First-principles data

According to DFT-PBE, Na4Fe3ZnAs4 (space group Pmm2) has a DOS within ~0.4 eV of E_F of 0.623 states/eV per atom, a spin polarization ratio near the Fermi energy of -30.33 % and a largest atomic spin magnetic moment of 2.562 μ_B. According to PET-OMAD-S (machine-learned potential), HfNb2C3 (space group C2/m) has an energy relative to the C2/m ordering with 44% unlike pairs of 1.741 meV per atom. According to GLLB-SC, InSc3O6 (space group Pm) has an electron effective mass m* of 0.57 m_0. According to DFT-PBEsol, ordered AlAs0.75Sb0.25 (space group P3m1) has an E_f of -0.32 eV atom⁻¹. At the DFT-r2SCAN level, a nanosheet of GeSe2 (+0.8% biaxial strain in its plane) shows an electron affinity χ of 5.76 eV. At the rVV10 level, HgPbSe2 (space group P4mm) (at 2 GPa) (remark: doubtful: the k-mesh, or the interpolation on it, may be too coarse) shows a unit-cell edge length a of 5.428 Å, a c lattice constant of 3.704 Å and a mean distance d_avg of the 4 nearest atoms from the Hg site of 2.714 Å. According to DFT-PBE, Pb2TiNbO6 (space group P4/mmm) has a net magnetization of 0.01 Bohr magnetons per atom. According to MEAM (force field), LiMg2 (space group P-3m1) has a Voigt–Reuss–Hill shear modulus of 10.81 GPa, a Young's modulus (Voigt–Reuss–Hill average) of 28.66 GPa, an elastic stiffness constant C11 of 49.35 GPa, an elastic stiffness constant C12 of 23.72 GPa, an elastic stiffness constant C13 of 12.61 GPa and an elastic stiffness constant C33 of 50.35 GPa. According to rigid-ion Morse (force field), Zn2SiO4-II (+0.75% biaxial strain in the (001) plane) has an average volume per atom of 11.4 A^3/atom. As measured, unstrained Zn2SiO4 (R-3) has a volume of 12.46 Å³/atom (diffraction). At the MS2 level, Ba2ZrSnO6 (space group P4/mmm) shows a calculated E_gap of 3.85 eV. In experiments on BaZr0.5Sn0.5O3 (alloy, Pm-3m), the band gap is 4.2 eV (UV-vis diffuse reflectance at room temperature). At the DFT-PBEsol level, TiV2NbO8 (space group Cmmm) (-1.5% biaxial strain in the (001) plane, other dimensions held) shows a DOS within ~0.4 eV of E_F of 0.449 states/eV per atom, a spin polarization ratio near the Fermi energy of 84.52 %, a largest atomic spin magnetic moment of 1.278 μ_B, an elastic strain energy of 8.265 meV per atom and an average in-plane stress (tensile positive) of -8.284 GPa. At the PET-OMAD-S (machine-learned potential) level, YSc2AlN4 (space group Cm) (-0.75% biaxial strain in the (100) plane) shows an average volume per atom of 11.2 A^3/atom. At the PET-OMat-S (machine-learned potential) level, MoHg6 (space group Fm-3m) (remark: without LO-TO splitting) shows an ω_max(Γ) of 136 cm⁻¹. According to DFT-PBEsol, NiCuAl2 (space group Imm2) (+0.5% uniaxial strain along [001]) has a DOS within ~0.2 eV of E_F of 0.380 states/eV per atom, a ⟨v_F⟩ of 6.690 10⁵ m/s and an elastic strain energy of 0.075 meV per atom. According to BLYP, MgY2Ge2 (space group P4/mbm) has an average volume per atom of 23.5 A^3/atom. According to WC, CdAuAlO4 (space group R3m) (remark: doubtful: it includes the strain energy of another functional's geometry) has an E_f of -1.26 eV atom⁻¹. According to DFT-r2SCAN, Sc2InAl3Mg3O12 (space group Cm) (+1.5% biaxial strain in the (001) plane) has an electron effective mass m* of 0.43 m_0. According to DFT-PBEsol, YSc2GaN4 (space group I4/mmm) (-1% biaxial strain in the (100) plane) has an average volume per atom of 11.5 A^3/atom. At the rVV10 level, r-BN (space group R3m) shows an elastic stiffness constant C33 of 36.69 GPa, an elastic stiffness constant C44 of 5.09 GPa and a ν_VRH of 0.221. In experiments on BN (cubic, F-43m), the Poisson's ratio is 0.15. At the DFT-PBE level, K2ClBr (space group R-3m) (+1.5% biaxial strain in the (0001) plane) (remark: without LO-TO splitting) shows an ω_max(Γ) of 140 cm⁻¹. At the DFT-PBEsol level, In4PAs2Sb (space group Pmm2) (+1.2% biaxial strain in the (001) plane) shows a unit-cell edge length a of 4.393 Å, a unit-cell edge length b of 8.822 Å, a c lattice constant of 6.044 Å, a crystal density of 5.402 g cm⁻³, a nearest-neighbor distance averaged over all atoms of 2.627 Å and a shortest In–neighbor distance in the first coordination shell of 2.557 Å. According to mBJ, LaLuO3 (space group R-3c) has a direction-averaged hole mass m_h (harmonic mean) of 1.354 m_0. According to DFT-PBE, Co2NiSi6 (space group P-3m1) has a unit-cell edge length a of 3.800 Å, a c lattice constant of 9.369 Å, a crystal density of 4.891 g cm⁻³ and a nearest-neighbor distance averaged over all atoms of 2.310 Å. According to GW (G0W0 from PBE), Ga2AlAs3 (space group P3m1) has a calculated E_gap of 1.20 eV. At the MACE-MPA-0 (machine-learned potential) level, VTaC2 (space group P2/m) shows a Voigt–Reuss–Hill shear modulus of 182.9 GPa, a Young's modulus (Voigt–Reuss–Hill average) of 457.1 GPa, a ν_VRH of 0.250, a polycrystalline P-wave velocity of 7.257 km/s, an isotropic aggregate V_S of 4.191 km/s and an elastic Debye temperature θ_D of 638.7 K. At the DFT-PBEsol level, SnSi9 (space group R3m) (on the lattice of GeSi9) shows a DOS within ~0.2 eV of E_F of 0.087 states/eV per atom. According to GFN1-xTB (tight binding), W3MoSe8 (space group Pmm2) (+0.8% uniaxial strain along [100]) has an average volume per atom of 19.2 A^3/atom. At the MACE-MPA-0+D3(BJ) (machine-learned potential) level, Ag2ScAlO4 (space group P-6m2) shows an incompressibility of 145 GPa. At the DFT (LDA) level, orthorhombic GeS (space group Pnma) (+3% biaxial strain in the (100) plane) shows a calculated E_gap of 0.95 eV. As measured, unstrained GeS (orthorhombic, Pnma) has a band gap of 1.74 eV (4.2 K). According to HSE06@PBE, beta-Ga2Se3 has a calculated minimum direct band gap of 1.813 eV. Experiment gives it a band gap of 1.98 eV (β, 300 K, electrical). At the DFT-PBE level, Hf2Au3Al3 (space group Amm2) (on the lattice of Hf2Au3Ga3) shows a DOS within ~0.2 eV of E_F of 0.465 states/eV per atom. At the DFT (LDA) level, Ni6Si2Ge (space group P-6) (at 5 GPa) shows an average volume per atom of 10.4 A^3/atom.